Computed values

MoZrSe4 (space group No. 187)
functional: r2SCAN+rVV10
volume per atom: 23.0 Å^3/atom

ordered GaAs0.5P0.5 (space group No. 115), (3,3) superlattice
functional: DFT (PBEsol)
volume per atom: 21.3 Å^3/atom

TiHfMg2O6 (space group No. 146), uniaxial [0001] strain of -0.75%
functional: DFT (r2SCAN)
volume per atom: 10.7 Å^3/atom

Al5Ga2P4Sb3 (space group No. 160), +4.5% equibiaxial strain in (11-20)
functional: DFT (r2SCAN)
volume per atom: 25.7 Å^3/atom

Ag3K3Sb2 (space group No. 166)
functional: PET-MAD-S 1.6 (machine-learned potential)
volume per atom: 31.3 Å^3/atom

Fr3HCl2 (space group No. 164)
functional: AM05
volume per atom: 42.6 Å^3/atom

InGa5Al2P8 (space group R3m)
functional: DFT (r2SCAN)
volume per atom: 21.0 Å^3/atom

Pb4SSe2Te (space group R3m)
functional: vdW-DF-C09
volume per atom: 29.6 Å^3/atom

MoHgO4 (space group No. 15), -2.4% equibiaxial strain in (100)
functional: MACE-MPA-0 (machine-learned potential)
volume per atom: 14.5 Å^3/atom
measured: unstrained MoHgO4 (C2/c): volume = 13.58 Å³/atom (diffraction)

A15 PtMo3 (space group No. 223)
functional: EAM (force field)
volume per atom: 16.0 Å^3/atom
measured: volume = 15.50 Å³/atom (diffraction)

Zn2HgCdTe4 (space group No. 111)
functional: PET-OMAD-S (machine-learned potential)
volume per atom: 31.1 Å^3/atom

CuNiAgTa (space group No. 119)
functional: DFT (PBEsol)
volume per atom: 13.9 Å^3/atom

CuAgGa2Br8 (space group C2), at 4.5 GPa
functional: DFT (LDA)
volume per atom: 23.8 Å^3/atom

Hf2N2O (space group No. 139)
functional: vdW-DF3-opt1
volume per atom: 17.3 Å^3/atom

Zr3Co (space group Cmcm)
functional: DFT (PBEsol)
volume per atom: 19.0 Å^3/atom
measured: volume = 19.83 Å³/atom (diffraction)

Cd2SiO4 (space group No. 139)
functional: MACE-MPA-0 (machine-learned potential)
volume per atom: 10.9 Å^3/atom

CdGeP2 chalcopyrite
functional: DFT (r2SCAN)
volume per atom: 22.5 Å^3/atom
measured: volume = 22.15 Å³/atom (diffraction)

Ga2InN3 (space group No. 44), pressurized to 5 GPa
functional: DFT (PBEsol)
volume per atom: 12.3 Å^3/atom

InS (space group No. 58)
functional: DFT (PBEsol)
volume per atom: 23.1 Å^3/atom
measured: volume = 23.29 Å³/atom (diffraction)

ordered Cd0.5Zn0.5Se (space group No. 26)
functional: HSE12s
volume per atom: 25.9 Å^3/atom

CrW3Si8 (space group C222)
functional: hybrid DFT (HSE06)
volume per atom: 12.9 Å^3/atom

BiAgCaO4 (space group No. 82)
functional: B1WC
remark: doubtful: it relaxed to a cell whose proportions differ from the given one's by over 8%
volume per atom: 20.2 Å^3/atom

Ag2ZnIn (space group Fmmm)
functional: PET-MAD-S 1.6 (machine-learned potential)
volume per atom: 17.9 Å^3/atom

Ga6AlP3Bi4 (space group No. 160)
functional: DFT (PBEsol)
volume per atom: 26.5 Å^3/atom

HfCaN2 (space group No. 122)
functional: DFT (r2SCAN)
volume per atom: 16.4 Å^3/atom

rhombohedral In2O3, -0.75% equibiaxial strain in (11-20)
functional: DFT (PBEsol)
volume per atom: 12.6 Å^3/atom
measured: unstrained In2O3 (R-3c): volume = 12.61 Å³/atom (diffraction)

CuAg5 (space group No. 47)
functional: DFT (PBEsol)
volume per atom: 15.8 Å^3/atom

Sn3STe5 (space group P3m1)
functional: rVV10
volume per atom: 30.9 Å^3/atom

ZnSrCs2Br6 (space group No. 225)
functional: AM05+U
volume per atom: 34.8 Å^3/atom

Ga5AlP3As3 (space group P3m1)
functional: DFT (r2SCAN)
volume per atom: 21.5 Å^3/atom

PtRuO4 (space group No. 65), -2.4% equibiaxial strain in (001)
functional: DFT (r2SCAN)
volume per atom: 10.3 Å^3/atom

ZnLiCsSe2 (space group No. 119)
functional: MACE-MPA-0+D3(BJ) (machine-learned potential)
volume per atom: 25.5 Å^3/atom